First-principles data

Ge3MoSi3W2 in I4mm, no. 107 (+1% biaxial strain in the (001) plane) was studied in r²SCAN, where its strain component in the direction normal to (001) equals -0.370 %.

Within r²SCAN, AlCu2GaO4 in Imm2, no. 44 (+1% biaxial strain in the (001) plane) (remark: doubtful) is found to have a m_h* (harmonic average over directions) of 6.935 m₀.

HgSSnTe in P4/mmm, no. 123 was studied in r²SCAN, where its average DOS within approximately ±0.2 eV of the Fermi level equals 0.241 states/eV per atom and its average electron speed at the Fermi level equals 8.025 10⁵ m/s.

Within revTPSS, Pd3Sn in P-6m2, no. 187 (-1.2% biaxial strain in the (0001) plane) is found to have an average DOS within approximately ±0.2 eV of the Fermi level of 0.701 states/eV per atom and an average electron speed at the Fermi level of 3.977 10⁵ m/s.

CoNiSi4 in P4/mmm, no. 123 (+1% biaxial strain in the (001) plane) was studied in GFN1-xTB (tight binding), where its V/N equals 14.2 Å³ per atom.

Within MACE-MPA-0 (machine-learned potential), AlCrNi6 in P4/mmm, no. 123 is found to have a V/N of 11.2 Å³ per atom.

Pb8SSe7 in Pmmm was studied in rev-vdW-DF2 (remark: doubtful), where its m_h* (harmonic average over directions) equals 0.116 m₀.

Within GGA-PBEsol, yttrium tantalate in C2/m, no. 12 is found to have a calculated direct band gap of 4.343 eV. In the lab, YTaO4 (C2/c) shows a band gap of 5.0 eV (transmittance).

Cd3SSeTe in P3m1, no. 156 was studied in GGA-PBE, where its V/N equals 30.6 Å³ per atom.

Within GGA-PBE, BiS3Sb in Cc, no. 9 is found to have a formation energy from the elements of -0.22 eV atom⁻¹.

A two-dimensional crystal of ordered Bi2Se0.5Te2.5 (-1% uniaxial strain along a shortest lattice vector) was studied in GGA-PBE (remark: doubtful), where its E_vac − E_CBM equals 4.65 eV.

As2In3P in Imm2, no. 44 was studied in GFN1-xTB (tight binding), where its isotropic shear modulus μ (Hill approximation) equals 16.99 GPa, its polycrystalline Young's modulus (Hill) equals 46.41 GPa, its Poisson's ratio ν_H in the Hill approximation equals 0.365, its empirical-model Hv equals 2.566 GPa, its polycrystalline longitudinal sound velocity equals 3.894 km/s and its polycrystalline transverse sound velocity equals 1.793 km/s.

MoS4Zr in P-6m2, no. 187 (+3% biaxial strain in the (0001) plane) was studied in r²SCAN+rVV10 (remark: doubtful), where its average DOS within approximately ±0.2 eV of the Fermi level equals 0.174 states/eV per atom.

Within GGA-PBEsol, Nb2O5 in Cmmm (+0.8% uniaxial strain along [100]) is found to have a calculated direct band gap of 2.158 eV. Experiment gives unstrained Nb2O5 (orthorhombic, Pbam) a band gap of 3.5 eV.

Within r²SCAN+rVV10, α-cristobalite SiO2 in P41212 (at 1.5 GPa) is found to have a V/N of 12.6 Å³ per atom. Experimentally, SiO2 (P41212) at ambient pressure has a volume of 14.11 Å³/atom (10 K, diffraction).

Cd2Hg2SSeTe2 in Pmm2, no. 25 (-0.75% biaxial strain in the (010) plane) was studied in GGA-PBEsol, where its strain energy equals 0.874 meV atom⁻¹ and its mean in-plane normal stress in the tension-positive convention equals -0.556 GPa.

A two-dimensional crystal of Bi2SbScSe2Te4 (+6% biaxial strain in its plane) was studied in GGA-PBE (remark: doubtful), where its valence band maximum below the vacuum level equals 5.80 eV.

Within GW (G0W0@PBE), ScInN2 in P3m1 is found to have a calculated energy band gap of 2.16 eV.

Within PET-OMat-S (machine-learned potential), tantalum pentoxide in Cmmm, no. 65 (+1.5% uniaxial strain along [100]) is found to have a strain energy of 2.396 meV atom⁻¹ and a stress along the uniaxial loading direction (positive for tension) of 3.639 GPa.

Within LAK, COTl2 in P3m1, no. 156 is found to have an average DOS within approximately ±0.2 eV of the Fermi level of 0.197 states/eV per atom and an average electron speed at the Fermi level of 4.547 10⁵ m/s.

Within GGA-PBE, aluminum vanadate in Cmmm, no. 65 is found to have a V/N of 9.5 Å³ per atom.

Ba4P2FCl in C2/m (-0.5% biaxial strain in the (010) plane) was studied in GGA-PBEsol, where its distance from barium to the furthest atom in its first coordination sphere equals 3.261 Å and its strain component in the direction normal to (010) equals 0.342 %.

A two-dimensional crystal of Se4SnV (-0.75% biaxial strain in its plane) was studied in optB86b-vdW, where its total magnetic moment per atom equals 0.14 Bohr magnetons per atom.

H2Sn in Fm-3m, no. 225 was studied in GGA-PBE, where its V/N equals 13.0 Å³ per atom.

Within GGA-PBEsol, GeSi3TiV in C2, no. 5 is found to have a V/N of 13.6 Å³ per atom.

GeI3Na in P2_1/m, no. 11 was studied in PET-OMat-S (machine-learned potential), where its V/N equals 41.8 Å³ per atom.

Within GGA-PBEsol, NbO6Pb2Ru in P4/mbm, no. 127 is found to have an average DOS within approximately ±0.4 eV of the Fermi level of 0.333 states/eV per atom, a spin polarization ratio near the Fermi energy of -36.91 % and a maximum local spin moment of 0.648 Bohr magnetons.

BSi2Ti6 in P-62m, no. 189 (+4.5% shear strain between [1-100] and [0001]) was studied in PET-OMAD-S (machine-learned potential), where its strain energy equals 9.684 meV atom⁻¹ and its tangential stress equals 4.856 GPa.

C3Lu2V17 in R-3m, no. 166 was studied in GGA-PBE, where its total magnetic moment per atom equals 0.00 Bohr magnetons per atom.

Within r²SCAN, La2O9Sc2Y2 in P3m1, no. 156 (remark: doubtful) is found to have a m_h* (harmonic average over directions) of 5.427 m₀.

Within GGA-PBE, ScGaP2O8 in P-4 (+1% biaxial strain in the (001) plane) is found to have a calculated direct band gap of 5.013 eV.

Within PW91, NiAgAl2 in R3m (-1.5% biaxial strain in the (0001) plane) is found to have a V/N of 14.7 Å³ per atom.